Computed values

compound & symmetry & case & experiment & functional & remark & net magnetization [Bohr magnetons per atom] \\
\hline
VOCl & - & two-dimensional structure, +1% biaxial strain in its plane & - & HSE & - & 0.7 \\
ZnAgMn₆N₂ & P4/mmm & +3% uniaxial strain along [110] & - & RPBE & - & 1.2 \\
NiPdPtFe & R3m & -1% biaxial strain in the (10-10) plane & - & vdW-DF-cx & - & 1.0 \\
Co₂RhRu & R3̄m & - & - & GGA-PBE & - & 0.7 \\
PdCo₂Fe & Pmmm & - & - & r²SCAN & - & 1.7 \\
NiSnBr6 & R3 & - & - & rev-vdW-DF2 & - & 0.2 \\
Cr3FeSi4 & R3 & +2.4% biaxial strain in the (0001) plane & - & GGA-PBE & - & 0.4 \\
Ni₅CuFe₂ & Pmmm & -0.5% biaxial strain in the (001) plane & - & GGA-PBE & - & 1.1 \\
SnMnNP & P3m1 & -1% uniaxial strain along [1-100] & - & GGA-PBE & - & 0.5 \\
lithium niobate-type FeTiO₃ & - & - & - & mBJ & - & 0.0 \\
VH2 & Fm-3m & on the lattice of TiH2 & - & GGA-PBE & - & 0.0 \\
Ni₄MnCo₂Fe & P4̄m2 & - & - & LDA (VWN) & - & 1.3 \\
VTiTe₄ & - & two-dimensional structure & - & GGA-PBEsol & - & 0.2 \\
LaMnSbO & P4/nmm & - & - & GGA-PBE & not the ground state & 0.9 \\
Co4HfAl3 & Im-3m & - & - & DFT-LDA & - & 0.0 \\
Pd3Ni5 & Pm & +1.2% biaxial strain in the (001) plane & - & GGA-PBEsol & - & 0.6 \\
RuTiSr₂O₆ & P4/mmm & at 4.5 GPa & - & AM05 & - & 0.0 \\
CrFeO₄ & - & two-dimensional structure & - & RPBE & - & 0.7 \\
MnCdTe₂ & P3̄m1 & - & - & LDA (VWN) & - & 1.1 \\
Fe3Ni3Se8 & C2/m & -4.5% biaxial strain in the (001) plane, other dimensions held & - & DFT-LDA & - & 0.0 \\
TiHfMn₂O₆ & R3 & - & - & mBJ & - & 0.0 \\
ZnFeO₂ & C2/m & - & - & revPBE & not the ground state & 0.0 \\
Zn₄PtFeMn₂ & Pmmm & +2% uniaxial strain along [100], other dimensions held & - & GGA-PBEsol & - & 1.1 \\
isoferroplatinum (FePt₃) & - & - & Fe0.25Pt0.75 (alloy, Fm-3m): saturation moment per atom = 0.94 μB (4.2 K, magnetization) & GGA-PBE & not the ground state & 1.1 \\
V2GeO4F2 & Pnma & +1% biaxial strain in the (100) plane & - & GGA-PBEsol & - & 0.4 \\
FePd & R-3m & - & FePd (alloy, Fm-3m): saturation moment per atom = 1.685 μB (magnetic induction) & GGA-PBEsol & - & 1.6 \\
Pt₂PdFe & I4/mmm & - & - & GGA-PBEsol & - & 1.0 \\
hcp Ni & P6₃/mmc & started as hcp & Ni (Fm-3m): saturation moment per atom = 0.6 μB (bulk) & DFT-LDA & - & 0.6 \\
V₂FeP₂O₁₀ & P2₁/c & - & - & PBE+U & - & 0.4 \\
LaGdO2S & P3m1 & +1.5% uniaxial strain along [11-20] & - & GGA-PBE & - & 1.4 \\
vacancy-ordered double perovskite OsK₂Br₆ & - & -1% uniaxial strain along [001] & - & GGA-PBEsol & - & 0.2 \\
VCrO₄ & Cmmm & - & - & GGA-PBE & - & 0.5 \\